Li$_{3}$TiO$_{3}$F (space group Pmn2$_{1}$) by r2SCAN => enthalpy of formation -2.82 eV per atom
MgNb2Si2 (space group P4/mbm) by PBEsol => enthalpy of formation -0.49 eV per atom
caesium telluride (space group Pnma) by r2SCAN+rVV10 => enthalpy of formation -1.26 eV per atom; vs measured: formation enthalpy = -363 kJ/mol (at 298.15 K, by solution calorimetry)
K$_{2}$Au$_{3}$BH$_{4}$ (space group P3) by r2SCAN+rVV10 => enthalpy of formation -0.33 eV per atom
Li$_{2}$Hg$_{2}$GeTe$_{5}$ (space group C2) by HSE06 => enthalpy of formation -0.48 eV per atom
Mg$_{2}$Ti$_{4}$C$_{3}$O$_{3}$ (space group P$\bar{3}$m1) by PBEsol => enthalpy of formation -1.84 eV per atom
LuOCl (space group R-3m) by r2SCAN => enthalpy of formation -3.39 eV per atom; vs measured: formation enthalpy = -987.3 kJ/mol (solution calorimetry in 1.000 N HCl)
arsenopyrite-type RuSbTe (space group P21/c) by r2SCAN => enthalpy of formation -0.36 eV per atom
IrCuBe$_{2}$ (space group Fm$\bar{3}$m) by PBEsol => enthalpy of formation -0.39 eV per atom
Zn$_{2}$(TeO$_{3}$)Cl$_{2}$ (space group Pccn) by r2SCAN+D4 => enthalpy of formation -1.40 eV per atom
A15 Nb$_{3}$Os (space group Pm$\bar{3}$n) by r2SCAN => enthalpy of formation -0.31 eV per atom
mercury peroxide (space group C2/m) by rev-vdW-DF2 => enthalpy of formation -0.02 eV per atom
KHBr2 (space group I4/mcm) by r2SCAN+rVV10 => enthalpy of formation -1.15 eV per atom
barium carbonate (space group P6$_{3}$22) by r2SCAN => enthalpy of formation -2.38 eV per atom; vs measured: BaCO3 (witherite, Pnma): formation enthalpy = -284.2 kcal/mol (298 K)
Rb$_{2}$PtTe$_{2}$ (space group Immm) by r2SCAN+rVV10 => enthalpy of formation -0.94 eV per atom
Han purple (space group Pmmm) by r2SCAN => enthalpy of formation -2.12 eV per atom